We ran HSE06@PBE on orthorhombic BaN8Si6 (space group Imm2, orthorhombic) ((100)-plane biaxial strain: -0.5%) and found that its calculated E_g^dir is 5.016 eV.
We ran PW91 on tetragonal FeMnRh2 (space group P4/mmm, tetragonal) and found that its heat of formation is -0.17 eV atom⁻¹.
We ran DFT-LDA on tetragonal Mg2O4Ti ((001)-plane biaxial strain: -1.5%) and found that its lattice strain perpendicular to the (001) planes is 1.790 %.
When hexagonal Mg2Ni (space group P6_222, hexagonal) ((10-10)-plane biaxial strain: -0.75%) is calculated with DFT (PBEsol), the c is 12.97 Å, the ρ is 3.610 g cm⁻³, the ⟨d_NN⟩ is 2.607 Å, the d_min(Ni–first shell) is 2.551 Å, the longest Ni bond length in the first coordination shell is 2.659 Å and the lattice strain perpendicular to the (10-10) planes is 0.493 %. Experiment gives unstrained Mg2Ni (Mg2Ni type, P6222) a density of 3.46 g/cm³. Experiment gives unstrained Mg2Ni (P6222) a = 5.205, c = 13.236 Å (diffraction).
We ran DFT (PBE) on trigonal Ge2Si3Sn (space group P3m1, trigonal) ((10-10)-plane biaxial strain: +2.4%) and found that its near-Fermi-level density of states (DOS, window half-width ≈ 0.2 eV) is 0.100 states/eV per atom, its energy relative to the unstrained structure is 11.31 meV atom⁻¹ and its avg. in-plane stress (+ = tension) is 2.986 GPa.
We ran rVV10 on Sn3Se4Te2 (space group P3m1) and found that its average volume per atom is 28.9 A^3/atom.
We ran DFT (PBEsol) on monoclinic Ge3N8Si3 (space group C2, monoclinic) (under uniaxial strain of -4.5% in the [001] direction, other dimensions fixed) and found that its ⟨d_NN⟩ is 1.746 Å, its d_min(N–first shell) is 1.713 Å and its longest N bond length in the first coordination shell is 1.850 Å.
We ran GFN1-xTB (tight binding) on tetragonal Al2In3P5 (space group I-4m2, tetragonal) ((001)-plane biaxial strain: +2%) and found that its energy relative to the unstrained structure is 4.572 meV atom⁻¹ and its avg. in-plane stress (+ = tension) is 1.486 GPa.
When orthorhombic La4O2S2Se3 (space group Amm2, orthorhombic) (under 1 GPa) is calculated with PW91, the average volume per atom is 25.2 A^3/atom.
When delta-Ga2O3 is calculated with r2SCAN meta-GGA, the calculated bandgap energy is 3.14 eV. Measurements on Ga2O3 (β, C2/m) find a band gap of 4.8 eV (298 K).
When L11 NiCu (space group R-3m) is calculated with DFT (PBEsol), the average volume per atom is 10.8 A^3/atom.
When tetragonal Al5As3P2 (space group I-4m2, tetragonal) (-2% uniaxial deformation along [100]) is calculated with HSE06 hybrid DFT, the calculated bandgap energy is 1.91 eV.